Q: What does r2SCAN give for Ba-I (at 1.5 GPa)?
A: The density of states within about 0.2 eV of the Fermi level is 1.152 states/eV per atom, the mean Fermi velocity is 4.538 10⁵ m/s, the Drude plasma energy (mean over directions) is 3.442 eV and the resistivity times mean free path, ρλ (mean over directions) is 20.21 10⁻¹⁶ Ω m².

Q: What does r2SCAN give for HfZrBSi in P4/mmm?
A: The density of states within about 0.2 eV of the Fermi level is 0.373 states/eV per atom, the mean Fermi velocity is 7.181 10⁵ m/s, the shear modulus (Hill average) is 74.77 GPa, the Young's modulus (Hill average) is 189.9 GPa, the elastic constant C11 is 228.6 GPa and the elastic constant C12 is 140.1 GPa.

Q: What does RPBE give for tetragonal NbTiMo in No. 107?
A: The density of states within about 0.2 eV of the Fermi level is 1.499 states/eV per atom and the mean Fermi velocity is 3.023 10⁵ m/s.

Q: What does PBEsol+D3(BJ) give for diamond cubic Sn (+1% biaxial strain in the (001) plane, other dimensions held)?
A: The density of states within about 0.2 eV of the Fermi level is 0.075 states/eV per atom.

Task: estimate the r2SCAN result for antiperovskite La3AlN in Pm-3m (on the lattice of La3InN).
Answer: density of states within about 0.2 eV of the Fermi level 0.446 states/eV per atom, shear modulus (Hill average) 43.35 GPa, Young's modulus (Hill average) 105.9 GPa, elastic constant C11 125.8 GPa, elastic constant C12 32.04 GPa and elastic constant C44 41.14 GPa

Q: What does r2SCAN give for hexagonal close-packed Zr?
A: The density of states within about 0.2 eV of the Fermi level is 0.839 states/eV per atom and the mean Fermi velocity is 3.437 10⁵ m/s.

Task: estimate the vdW-DF2 result for cubic Mo<sub>3</sub>Al in No. 221.
Answer: density of states within about 0.2 eV of the Fermi level 0.870 states/eV per atom and mean Fermi velocity 4.061 10⁵ m/s

Q: What does PBE give for tetragonal CSi<sub>3</sub> in No. 115 (remark: doubtful)?
A: The density of states within about 0.2 eV of the Fermi level is 0.118 states/eV per atom.

Task: estimate the PBE result for K in Im-3m.
Answer: density of states within about 0.2 eV of the Fermi level 0.735 states/eV per atom and mean Fermi velocity 8.369 10⁵ m/s

Task: estimate the PBEsol result for tetragonal IrPtSi<sub>2</sub> in No. 123 (on the lattice of IrPtAl2).
Answer: density of states within about 0.2 eV of the Fermi level 0.706 states/eV per atom, mean Fermi velocity 5.282 10⁵ m/s, Drude plasma energy (mean over directions) 7.269 eV, Drude plasma energy (in the basal plane) 6.784 eV, Drude plasma energy (along c) 8.152 eV and resistivity times mean free path, ρλ (mean over directions) 6.606 10⁻¹⁶ Ω m²

Task: estimate the PBEsol result for hexagonal Ti in No. 191.
Answer: density of states within about 0.2 eV of the Fermi level 0.962 states/eV per atom, mean Fermi velocity 2.294 10⁵ m/s, Drude plasma energy (mean over directions) 3.238 eV, Drude plasma energy (in the basal plane) 3.222 eV, Drude plasma energy (along c) 3.271 eV and resistivity times mean free path, ρλ (mean over directions) 14.21 10⁻¹⁶ Ω m²
In experiments on Ti (P63/mmc), the plasma energy is 2.52 eV (Drude fit by eye to infrared optical constants).

Task: estimate the PBE result for tetragonal TaTiC<sub>2</sub> in No. 123.
Answer: density of states within about 0.2 eV of the Fermi level 0.297 states/eV per atom and mean Fermi velocity 6.811 10⁵ m/s

Task: estimate the r2SCAN result for Os in P63/mmc.
Answer: density of states within about 0.2 eV of the Fermi level 0.554 states/eV per atom, mean Fermi velocity 8.214 10⁵ m/s, Drude plasma energy (mean over directions) 8.616 eV, Drude plasma energy (in the basal plane) 8.086 eV, Drude plasma energy (along c) 9.588 eV and resistivity times mean free path, ρλ (mean over directions) 5.586 10⁻¹⁶ Ω m²

Q: What does PBEsol give for IrPt in P-6m2?
A: The density of states within about 0.2 eV of the Fermi level is 1.673 states/eV per atom, the mean Fermi velocity is 3.384 10⁵ m/s, the Drude plasma energy (mean over directions) is 7.177 eV, the Drude plasma energy (in the basal plane) is 7.192 eV, the Drude plasma energy (along c) is 7.149 eV and the resistivity times mean free path, ρλ (mean over directions) is 4.594 10⁻¹⁶ Ω m².

Q: What does revPBE give for tetragonal LaNi<sub>2</sub>Ge<sub>2</sub> in No. 139?
A: The density of states within about 0.2 eV of the Fermi level is 0.786 states/eV per atom.

Q: What does PBE give for tetragonal LaRhGe<sub>3</sub> in No. 107?
A: The density of states within about 0.2 eV of the Fermi level is 0.341 states/eV per atom.

Q: What does WC give for monteponite (CdO) (at 8 GPa) (remark: doubtful)?
A: The density of states within about 0.2 eV of the Fermi level is 0.039 states/eV per atom.

Task: estimate the r2SCAN result for B2 YZn in Pm-3m (+1% biaxial strain in the (001) plane).
Answer: density of states within about 0.2 eV of the Fermi level 0.894 states/eV per atom, mean Fermi velocity 3.843 10⁵ m/s, Drude plasma energy (mean over directions) 4.539 eV, Drude plasma energy (in the basal plane) 4.563 eV, Drude plasma energy (along c) 4.489 eV and resistivity times mean free path, ρλ (mean over directions) 11.14 10⁻¹⁶ Ω m²

Q: What does WC give for tetragonal HfZrAlN<sub>3</sub> in No. 107?
A: The density of states within about 0.2 eV of the Fermi level is 0.192 states/eV per atom.

Q: What does LDA give for Ag2CuRu in P3m1 (on the lattice of Ag2CuAl)?
A: The density of states within about 0.2 eV of the Fermi level is 0.915 states/eV per atom and the mean Fermi velocity is 3.533 10⁵ m/s.

Task: estimate the LDA result for CsCl-type RhAl.
Answer: density of states within about 0.2 eV of the Fermi level 0.283 states/eV per atom, mean Fermi velocity 5.544 10⁵ m/s, shear modulus (Hill average) 103.6 GPa, Young's modulus (Hill average) 269.7 GPa, elastic constant C11 332.3 GPa and elastic constant C12 173.5 GPa

Task: estimate the PBEsol result for MoCu in P4/mmm.
Answer: density of states within about 0.2 eV of the Fermi level 0.690 states/eV per atom, mean Fermi velocity 5.722 10⁵ m/s, Drude plasma energy (mean over directions) 7.631 eV, Drude plasma energy (in the basal plane) 8.734 eV, Drude plasma energy (along c) 4.705 eV and resistivity times mean free path, ρλ (mean over directions) 5.937 10⁻¹⁶ Ω m²

Q: What does SCAN give for AlB2-type ZrB<sub>2</sub>?
A: The density of states within about 0.2 eV of the Fermi level is 0.100 states/eV per atom.

Q: What does PBE give for AuCd-type MoIr (remark: doubtful: the average over energy may be far from the value at the Fermi level itself, and can even change the other way)?
A: The density of states within about 0.2 eV of the Fermi level is 0.701 states/eV per atom.

Q: What does PBEsol give for AlB2-type YB2 in P6/mmm (-1.2% biaxial strain in the (0001) plane)?
A: The density of states within about 0.2 eV of the Fermi level is 0.338 states/eV per atom, the mean Fermi velocity is 6.043 10⁵ m/s, the Drude plasma energy (mean over directions) is 5.404 eV, the Drude plasma energy (in the basal plane) is 5.664 eV, the Drude plasma energy (along c) is 4.845 eV and the resistivity times mean free path, ρλ (mean over directions) is 10.69 10⁻¹⁶ Ω m².

Task: estimate the r2SCAN result for tetragonal WMoC in No. 109.
Answer: density of states within about 0.2 eV of the Fermi level 0.370 states/eV per atom, shear modulus (Hill average) 187.7 GPa, Young's modulus (Hill average) 469.7 GPa, elastic constant C11 677.1 GPa, elastic constant C12 116.5 GPa and elastic constant C13 181.1 GPa

Task: estimate the PBEsol result for C15 TaV2 in Fd-3m (+2% biaxial strain in the (001) plane).
Answer: density of states within about 0.2 eV of the Fermi level 1.243 states/eV per atom, Drude plasma energy (mean over directions) 3.368 eV, Drude plasma energy (in the basal plane) 3.254 eV, Drude plasma energy (along c) 3.584 eV, resistivity times mean free path, ρλ (mean over directions) 9.562 10⁻¹⁶ Ω m² and resistivity times mean free path, ρλ (in the basal plane) 10.36 10⁻¹⁶ Ω m²

Task: estimate the LDA result for TiSi2 in Fm-3m.
Answer: density of states within about 0.2 eV of the Fermi level 1.073 states/eV per atom, mean Fermi velocity 3.654 10⁵ m/s and energy relative to the Fddd structure 751.7 meV/atom

Q: What does LDA give for hexagonal LaAuGe in No. 186 (at 1 GPa) (remark: doubtful)?
A: The density of states within about 0.2 eV of the Fermi level is 0.285 states/eV per atom.

Task: estimate the PBEsol result for rhombohedral HfTaVC<sub>2</sub> in No. 160.
Answer: density of states within about 0.2 eV of the Fermi level 0.401 states/eV per atom, Drude plasma energy (mean over directions) 2.648 eV, Drude plasma energy (in the basal plane) 2.670 eV, Drude plasma energy (along c) 2.606 eV, resistivity times mean free path, ρλ (mean over directions) 20.23 10⁻¹⁶ Ω m² and resistivity times mean free path, ρλ (in the basal plane) 19.41 10⁻¹⁶ Ω m²

Q: What does PBE give for cubic TiMo in No. 221?
A: The density of states within about 0.2 eV of the Fermi level is 1.804 states/eV per atom and the mean Fermi velocity is 4.031 10⁵ m/s.

Task: estimate the PBEsol result for B2 NiAl in Pm-3m.
Answer: density of states within about 0.2 eV of the Fermi level 0.411 states/eV per atom, mean Fermi velocity 7.266 10⁵ m/s, shear modulus (Hill average) 79.14 GPa, Young's modulus (Hill average) 206.0 GPa, Poisson's ratio (Hill average) 0.301 and longitudinal speed of sound in a polycrystal 6.777 km/s
Experimentally, it has a shear modulus of 71.5 GPa (B2, 298 K), a Young's modulus of 193 GPa (polycrystal, 295 K) and a Poisson's ratio of 0.31 (single crystal, aggregate average of measured single-crystal constants).